DFT results

compound  space group  theory  enthalpy of formation [eV/atom]  expt.
defect chalcopyrite CdGa₂S₄  -  B3LYP  -0.84  -
Sr(NO3)2  Pa-3  optB86b-vdW  -1.25  formation enthalpy = -988.72 kJ/mol (298.15 K)
PrNi₅  P6/mmm, no. 191  vdW-DF-cx  -0.27  formation enthalpy = -161 kJ/mol, or -0.278 eV/atom (298 K, uses interpolated dissolution enthalpy for Pr, aluminium solution calorimetry)
HoIr  Pm-3m  vdW-DF2  -1.05  formation enthalpy = -161 kJ/mol (298 K, high temperature calorimetry)
pyrite-type SiP2  Pa-3  OFR2  -0.15  -
KNbO₃  Pm-3m, no. 221  r2SCAN+rVV10  -2.83  KNbO3 (orthorhombic perovskite, Amm2): formation enthalpy = -1336 kJ/mol, or -2.769 eV/atom (powder, 298 K, oxide melt solution calorimetry with thermochemical cycle)
seligmannite (PbCuAsS₃)  -  optB86b-vdW  -0.35  -
α-WCl₆  -  r2SCAN+rVV10  -1.12  formation enthalpy = -602.5 kJ/mol, or -0.8921 eV/atom (298 K)
Zr₂Ga  I4/mcm, no. 140  PET-MAD (a learned potential that was trained on r2SCAN), at its own relaxed structure and not DFT's  -0.56  formation enthalpy = -160 kJ/mol (give or take 0.022, by direct synthesis calorimetry)
RbPSe₆  Pca2₁, no. 29  vdW-DF2  -0.33  -
cubic BAs  -  r2SCAN+D3  -0.12  -
NaCl-type NaBr  -  HSE06  -1.71  formation enthalpy = -361 kJ/mol, or -1.871 eV/atom (compiled standard enthalpy)